Q: What does DFT (LDA) give for α-magnesium hydride?
A: The elastic stiffness constant C$_{33}$ is 139.1 GPa, the elastic stiffness constant C$_{44}$ is 38.21 GPa, the Poisson's ratio (Hill) is 0.243, the speed of sound (longitudinal, polycrystalline) is 8.158 km s⁻¹, the transverse sound velocity v$_{t}$ of the polycrystalline aggregate is 4.754 km s⁻¹ and the Θ$_{D}$ (elastic) is 735.9 K.

Task: estimate the DFT-PBEsol result for BaCO$_{3}$ (barium carbonate) (R3m) (+3% uniaxial strain along [0001]).
Answer: elastic stiffness constant C$_{33}$ 42.04 GPa, elastic stiffness constant C$_{44}$ 19.48 GPa, strain energy 0.813 meV atom⁻¹, longitudinal stress in uniaxial tension (+) or compression (−) 0.749 GPa, Poisson's ratio (Hill) 0.289 and speed of sound (longitudinal, polycrystalline) 4.290 km s⁻¹

Task: estimate the DFT-PBEsol result for wurtzite InP (P63mc).
Answer: elastic stiffness constant C$_{33}$ 130.1 GPa, elastic stiffness constant C$_{44}$ 26.54 GPa, Poisson's ratio (Hill) 0.293, empirically predicted hardness H$_{V}$ 4.827 GPa, speed of sound (longitudinal, polycrystalline) 4.785 km s⁻¹ and transverse sound velocity v$_{t}$ of the polycrystalline aggregate 2.589 km s⁻¹
As measured, InP (F-43m) has a microindentation hardness of 4.1 GPa, a longitudinal speed of sound of 5.13 km/s and a transverse speed of sound of 3.1 km/s. As measured, InP (zincblende, F-43m) has a Poisson's ratio of 0.369 (single crystal, 300 K, stress and transverse strain within {111} plane, from measured elastic constants, ultrasonic wave velocities).

Task: estimate the DFT-PBEsol result for wurtzite zinc sulfide (+1% biaxial strain in the (0001) plane).
Answer: elastic stiffness constant C$_{33}$ 143.9 GPa, elastic stiffness constant C$_{44}$ 28.72 GPa, strain energy 1.311 meV atom⁻¹, mean in-plane stress (negative in compression) 1.558 GPa, Poisson's ratio (Hill) 0.304 and speed of sound (longitudinal, polycrystalline) 5.362 km s⁻¹
In experiments on unstrained ZnS (P63mc), the C33 is 138 GPa (single crystal, ultrasonic), the C44 is 28.6 GPa and the Poisson's ratio is 0.31 (single crystal). In experiments on unstrained ZnS (sphalerite, F-43m), the longitudinal speed of sound is 5.36 km/s.

Task: estimate the DFT (r2SCAN) result for HfTa$_{2}$C$_{3}$ (P$\bar{3}$m1).
Answer: elastic stiffness constant C$_{33}$ 573.6 GPa, elastic stiffness constant C$_{44}$ 250.9 GPa, isotropically averaged Drude plasma energy 6.188 eV, intraband plasma frequency ω$_{p}$ (E ∥ ab) 6.330 eV, unscreened plasma frequency along c 5.894 eV and ρ$_{0λ}$ averaged over transport directions 10.94 10⁻¹⁶ Ω m²

Q: What does DFT-PBE give for AlB2-type titanium diboride?
A: The elastic stiffness constant C$_{33}$ is 451.4 GPa, the elastic stiffness constant C$_{44}$ is 257.9 GPa, the Poisson's ratio (Hill) is 0.123, the speed of sound (longitudinal, polycrystalline) is 11.52 km s⁻¹, the transverse sound velocity v$_{t}$ of the polycrystalline aggregate is 7.553 km s⁻¹ and the Θ$_{D}$ (elastic) is 1204 K.
In the lab, TiB2 (P6/mmm) shows a C33 of 432 GPa (single crystal, dynamic resonance), a C44 of 260 GPa (single crystal, dynamic resonance), a Poisson's ratio of 0.11 (298 K), a longitudinal speed of sound of 11.3 km/s (ceramic, elastic shock wave velocity), a transverse speed of sound of 7450 m/s (ceramic, ultrasonic) and a Debye temperature of 807 K (calorimetric, low temperature, acoustic modes only convention, low-temperature heat capacity).

Task: estimate the DFT-PBEsol result for ilmenite-type magnesium metastannate (R$\bar{3}$).
Answer: elastic stiffness constant C$_{33}$ 228.9 GPa, elastic stiffness constant C$_{44}$ 72.20 GPa, Poisson's ratio (Hill) 0.280, speed of sound (longitudinal, polycrystalline) 6.782 km s⁻¹, transverse sound velocity v$_{t}$ of the polycrystalline aggregate 3.751 km s⁻¹ and Θ$_{D}$ (elastic) 553.8 K

Q: What does DFT-PBEsol give for TlYS$_{2}$ (R$\bar{3}$m)?
A: The elastic stiffness constant C$_{33}$ is 90.40 GPa, the elastic stiffness constant C$_{44}$ is 31.20 GPa, the Poisson's ratio (Hill) is 0.260, the speed of sound (longitudinal, polycrystalline) is 3.914 km s⁻¹, the transverse sound velocity v$_{t}$ of the polycrystalline aggregate is 2.228 km s⁻¹ and the Θ$_{D}$ (elastic) is 252.1 K.

Task: estimate the rev-vdW-DF2 result for ScInN2 (P3m1).
Answer: elastic stiffness constant C$_{33}$ 161.2 GPa, elastic stiffness constant C$_{44}$ 46.03 GPa, Poisson's ratio (Hill) 0.343, speed of sound (longitudinal, polycrystalline) 6.158 km s⁻¹, transverse sound velocity v$_{t}$ of the polycrystalline aggregate 3.012 km s⁻¹ and Θ$_{D}$ (elastic) 406.7 K

Q: What does DFT-PBEsol give for ZrWTi$_{2}$Ge$_{4}$ (I$\bar{4}$m2)?
A: The elastic stiffness constant C$_{33}$ is 328.3 GPa, the elastic stiffness constant C$_{44}$ is 7.03 GPa and the Poisson's ratio (Hill) is 0.373.

Q: What does DFT-PBEsol give for tetragonal germanium dioxide (-1.2% biaxial strain in the (001) plane)?
A: The elastic stiffness constant C$_{33}$ is 529.3 GPa, the elastic stiffness constant C$_{44}$ is 149.2 GPa, the strain energy is 3.268 meV atom⁻¹, the mean in-plane stress (negative in compression) is -4.601 GPa, the Poisson's ratio (Hill) is 0.273 and the speed of sound (longitudinal, polycrystalline) is 8.333 km s⁻¹.
Measurements on unstrained GeO2 (P42/mnm) find a C33 of 599.4 GPa (single crystal, ultrasonics) and a C44 of 161.5 GPa (single crystal, ultrasonics). Measurements on unstrained GeO2 (rutile, P42/mnm) find a longitudinal speed of sound of 8.56 km/s (298 K). Measurements on unstrained GeO2 (tetragonal, P42/mnm) find a Poisson's ratio of 0.26.

Task: estimate the DFT (LDA) result for InGaPAs (R3m).
Answer: elastic stiffness constant C$_{33}$ 143.0 GPa, elastic stiffness constant C$_{44}$ 33.80 GPa, Poisson's ratio (Hill) 0.278, empirically predicted hardness H$_{V}$ 5.799 GPa, speed of sound (longitudinal, polycrystalline) 4.930 km s⁻¹ and transverse sound velocity v$_{t}$ of the polycrystalline aggregate 2.734 km s⁻¹

Task: estimate the DFT-PBE result for K$_{2}$MgI$_{4}$ (I4/mmm).
Answer: elastic stiffness constant C$_{33}$ 24.07 GPa, elastic stiffness constant C$_{44}$ 3.54 GPa, Poisson's ratio (Hill) 0.318, speed of sound (longitudinal, polycrystalline) 2.444 km s⁻¹, transverse sound velocity v$_{t}$ of the polycrystalline aggregate 1.263 km s⁻¹ and Θ$_{D}$ (elastic) 119.7 K

Task: estimate the DFT-PBEsol result for RuTi2C2N (P-3m1).
Answer: elastic stiffness constant C$_{33}$ 442.8 GPa, elastic stiffness constant C$_{44}$ 200.7 GPa, isotropically averaged Drude plasma energy 3.336 eV, intraband plasma frequency ω$_{p}$ (E ∥ ab) 2.645 eV, unscreened plasma frequency along c 4.404 eV and ρ$_{0λ}$ averaged over transport directions 11.34 10⁻¹⁶ Ω m²

Task: estimate the DFT-PBEsol result for MgTiSe$_{3}$ (R$\bar{3}$).
Answer: elastic stiffness constant C$_{33}$ 99.59 GPa, elastic stiffness constant C$_{44}$ 26.50 GPa, Poisson's ratio (Hill) 0.315, speed of sound (longitudinal, polycrystalline) 4.610 km s⁻¹, transverse sound velocity v$_{t}$ of the polycrystalline aggregate 2.398 km s⁻¹ and Θ$_{D}$ (elastic) 286.6 K

Task: estimate the DFT-PBEsol result for ZrSi$_{2}$N$_{3}$ (P$\bar{3}$m1).
Answer: elastic stiffness constant C$_{33}$ 462.0 GPa, elastic stiffness constant C$_{44}$ 173.5 GPa, isotropically averaged Drude plasma energy 5.922 eV, intraband plasma frequency ω$_{p}$ (E ∥ ab) 7.203 eV, unscreened plasma frequency along c 1.210 eV and ρ$_{0λ}$ averaged over transport directions 10.52 10⁻¹⁶ Ω m²

Task: estimate the DFT-PBEsol result for wurtzite zinc oxide (-1% biaxial strain in the (0001) plane).
Answer: elastic stiffness constant C$_{33}$ 236.2 GPa, elastic stiffness constant C$_{44}$ 33.36 GPa, strain energy 2.038 meV atom⁻¹, mean in-plane stress (negative in compression) -2.107 GPa, Poisson's ratio (Hill) 0.384 and speed of sound (longitudinal, polycrystalline) 5.945 km s⁻¹
Experimentally, unstrained ZnO (P63mc) has a Poisson's ratio of 0.35 and a longitudinal speed of sound of 5.96 km/s (Voigt-Reuss-Hill average of measured elastic constants). Experimentally, unstrained ZnO (wurtzite, P63mc) has a C33 of 213.8 GPa. Experimentally, unstrained ZnO (zincite, P63mc) has a C44 of 44.1 GPa (single crystal, 298 K).

Task: estimate the DFT-PBEsol result for CuAu-ordered GaAlN$_{2}$.
Answer: elastic stiffness constant C$_{33}$ 274.5 GPa, elastic stiffness constant C$_{44}$ 162.0 GPa, Poisson's ratio (Hill) 0.261, empirically predicted hardness H$_{V}$ 16.79 GPa, speed of sound (longitudinal, polycrystalline) 8.523 km s⁻¹ and transverse sound velocity v$_{t}$ of the polycrystalline aggregate 4.845 km s⁻¹

Q: What does DFT-PBEsol give for BeZnSeTe (R3m) (+3% uniaxial strain along [0001])?
A: The elastic stiffness constant C$_{33}$ is 119.1 GPa, the elastic stiffness constant C$_{44}$ is 28.56 GPa, the strain energy is 6.523 meV atom⁻¹, the longitudinal stress in uniaxial tension (+) or compression (−) is 3.363 GPa, the Poisson's ratio (Hill) is 0.255 and the speed of sound (longitudinal, polycrystalline) is 4.478 km s⁻¹.

Task: estimate the DFT-PBEsol result for ScInGaN3 (P3m1) (+2.25% biaxial strain in the (0001) plane).
Answer: elastic stiffness constant C$_{33}$ 351.6 GPa, elastic stiffness constant C$_{44}$ 88.21 GPa, strain energy 14.78 meV atom⁻¹, Poisson's ratio (Hill) 0.292, speed of sound (longitudinal, polycrystalline) 6.589 km s⁻¹ and transverse sound velocity v$_{t}$ of the polycrystalline aggregate 3.569 km s⁻¹

Q: What does DFT-PBEsol give for hexagonal delafossite YCuO$_{2}$?
A: The elastic stiffness constant C$_{33}$ is 287.2 GPa, the elastic stiffness constant C$_{44}$ is 13.37 GPa and the Poisson's ratio (Hill) is 0.374.

Task: estimate the DFT-PBEsol result for alpha-Ta2C (P-3m1) (at 3 GPa).
Answer: elastic stiffness constant C$_{33}$ 546.0 GPa, elastic stiffness constant C$_{44}$ 143.0 GPa, Poisson's ratio (Hill) 0.271, speed of sound (longitudinal, polycrystalline) 5.654 km s⁻¹, transverse sound velocity v$_{t}$ of the polycrystalline aggregate 3.168 km s⁻¹ and Θ$_{D}$ (elastic) 441.0 K

Task: estimate the DFT-PBEsol result for GaBP$_{2}$ (P$\bar{4}$m2) (+2% biaxial strain in the (001) plane).
Answer: elastic stiffness constant C$_{33}$ 202.6 GPa, elastic stiffness constant C$_{44}$ 97.52 GPa, strain energy 8.193 meV atom⁻¹, mean in-plane stress (negative in compression) 4.139 GPa, Poisson's ratio (Hill) 0.195 and speed of sound (longitudinal, polycrystalline) 7.556 km s⁻¹

Task: estimate the DFT-PBEsol result for NiCuAl$_{2}$ (R3m).
Answer: elastic stiffness constant C$_{33}$ 258.6 GPa, elastic stiffness constant C$_{44}$ 59.93 GPa, Poisson's ratio (Hill) 0.310, speed of sound (longitudinal, polycrystalline) 5.938 km s⁻¹, transverse sound velocity v$_{t}$ of the polycrystalline aggregate 3.117 km s⁻¹ and Θ$_{D}$ (elastic) 440.6 K